ZnTiO3 (Fddd) by hybrid DFT (HSE06) => calculated band gap 4.38 eV; vs observed: ZnTiO3 (R-3): band gap = 3.1 eV
IrAl5Ga2O12 (P-1), start: r²SCAN by GW (G₀W₀@r2SCAN) => calculated band gap 4.14 eV
MgGa2GeP4 (I-42m) by hybrid DFT (HSE06) => calculated band gap 2.21 eV
BeSnN2 (Pna21) by DFT (r2SCAN) => calculated band gap 1.80 eV
ZrGe8Si3Se24 (P1) by G0W0 with spin-orbit coupling => calculated band gap 2.57 eV
Ti15WO32 (Fmmm) by r2SCANh => calculated band gap 0.18 eV
Bi12RhTa2ReO28 (P1) by hybrid DFT (HSE06) => calculated band gap 2.26 eV
PrNaTe2 (R-3m) by hybrid DFT (HSE06) (remark: 4f levels left out) => calculated band gap 1.72 eV
Al4InN5 (P2_1) by hybrid DFT (HSE06) => calculated band gap 4.17 eV; vs observed: Al0.8In0.2N (alloy, P63mc): band gap = 4.24 eV (film, along c, 300 K, spectroscopic ellipsometry)
Bi2ScEr (P-3m1) by r2SCAN+rVV10 (remark: 4f levels left out) => calculated band gap 0.00 eV
V2O3 (Ia-3) by hybrid DFT (HSE06) => calculated band gap 2.22 eV; vs observed: V2O3 (phase not stated): band gap = 0.6 eV (approximate, insulating phase below about 150 K)
Zn2GeSiAs4 (I-4) by DFT (r2SCAN) => calculated band gap 0.99 eV
Bi2C3O9 (R-3c) by hybrid DFT (HSE06) => calculated band gap 5.22 eV
PbCu16Ga16Se16S15 (P2) by r2SCANh => calculated band gap 1.01 eV
Al3Ir3Ge4 (Im-3m) by DFT (r2SCAN) => calculated band gap 0.00 eV
SnGe3O6 (R3) by DFT (r2SCAN) => calculated band gap 3.08 eV